Calculated properties

NiIr₂ (space group P3̄m1, no. 164), uniaxial [112̄0] strain of +1%
functional: r2SCAN+rVV10
net magnetic moment μ: 0.18 μB/atom

Co₅Nb (space group F4̄3m, no. 216), at 6 GPa
functional: optB86b-vdW
net magnetic moment μ: 0.82 μB/atom

Mn2CoGe (space group F-43m), -0.75% uniaxial strain along [001]
functional: DFT-r2SCAN
net magnetic moment μ: 2.23 μB/atom
expt.: unstrained Mn2CoGe (F-43m): saturation moment per atom 0.7475 μB (polycrystal, 5 K, SQUID)

Ni₄CoZr (space group F4̄3m, no. 216), at 2.5 GPa
functional: DFT-PBEsol
net magnetic moment μ: 0.36 μB/atom

ZrCoNiSi2 (space group I-4m2), +2% uniaxial strain along [001]
functional: DFT-PBEsol
net magnetic moment μ: 0.00 μB/atom

MnCaF₆ (space group R3̄m, no. 166)
functional: DFT-PBEsol
net magnetic moment μ: 0.38 μB/atom

Co₅Ta (space group Cmmm, no. 65)
functional: DFT-r2SCAN
net magnetic moment μ: 1.07 μB/atom

Mn₂CrSi (space group Fm3̄m, no. 225), in the WMn₂Si lattice
functional: DFT-PBEsol
net magnetic moment μ: 0.03 μB/atom

RhNiMnSc (space group Pmmm, no. 47)
functional: optB86b-vdW
net magnetic moment μ: 1.11 μB/atom

Ga₂Ir₂Gd (space group I4/mmm, no. 139)
functional: PBEsol+SOC
net magnetic moment μ: 1.41 μB/atom

L12 Pt₃Mn, (111) biaxial strain, ε = +1%
functional: SCAN
net magnetic moment μ: 1.15 μB/atom
expt.: unstrained Pt3Mn (Cu3Au type, Pm-3m): saturation moment per atom 1.03 μB (77 K)

Tb₂O₂S (terbium oxysulfide) (space group P3̄m1, no. 164)
functional: DFT-r2SCAN
net magnetic moment μ: 2.40 μB/atom